{"formula": "Sc2TiO", "sg": "Cmmm", "case": "on the lattice of Sc2ZrO", "xc": "HISS", "computed band gap [eV]": 0.00}
{"formula": "Mn2CoZn", "sg": "P4mm, tetragonal", "xc": "LAK", "computed band gap [eV]": 0.00}
{"formula": "MgSiO3", "sg": "R32, rhombohedral", "xc": "GW (G0W0 from r2SCAN)", "computed band gap [eV]": 8.31, "expt.": "MgSiO3 (enstatite, Pbca): band gap 8.8 eV (300 K, normal-incidence specular reflectance)"}
{"formula": "Ga2STe2", "sg": "Cc, monoclinic", "xc": "WC", "computed band gap [eV]": 1.46}
{"formula": "BaZnO2", "sg": "Cmcm, orthorhombic", "xc": "DFT-r2SCAN", "computed band gap [eV]": 2.80}
{"formula": "SrHg2Sn2", "sg": "I4/mmm, tetragonal", "xc": "OFR2", "computed band gap [eV]": 0.00}
{"formula": "spinel ZnGa2O4", "sg": "Fd-3m", "case": "-1.5% uniaxial strain along [110]", "xc": "DFT-HSE06", "computed band gap [eV]": 4.38}
{"formula": "In3GaS4Te2", "sg": "P1, triclinic", "xc": "DD-RSH-CAM", "computed band gap [eV]": 2.60}
{"formula": "β-TeO3", "case": "at p = 4 GPa", "xc": "DFT-HSE06", "computed band gap [eV]": 3.14, "expt.": "TeO3 (VF3-type rhombohedral (phase I, beta-TeO3), R-3c) at ambient pressure: band gap 3.25 eV (powder)"}
{"formula": "Mg4TaNbN6", "sg": "Cm, monoclinic", "case": "(100) plane strained biaxially by +1.6%", "xc": "DFT-HSE06", "computed band gap [eV]": 3.85}
{"formula": "CdHgO2", "sg": "Pmmn", "xc": "DFT (LDA)", "computed band gap [eV]": 0.00}
{"formula": "TiRhNiAl", "sg": "F-43m, cubic", "xc": "DFT-HSE06", "computed band gap [eV]": 0.00}
{"formula": "TaPd5", "sg": "Cmmm, orthorhombic", "case": "+2.4% (010) biaxial strain, out-of-plane dimension fixed", "xc": "rev-vdW-DF2", "computed band gap [eV]": 0.00}
{"formula": "LT-ZrMo2O8", "case": "uniaxial ε_[001] = +2%, ε_⊥ = 0", "xc": "DFT-r2SCAN", "computed band gap [eV]": 3.68}
{"formula": "Mg3Sn3Zn2O8", "sg": "P4mm, tetragonal", "xc": "optB88-vdW+U", "computed band gap [eV]": 0.84}
{"formula": "Sr2Fe3O5", "sg": "Cmmm, orthorhombic", "case": "lattice fixed to that of Sr2Cu3O5", "xc": "PBEsol+U", "computed band gap [eV]": 0.00}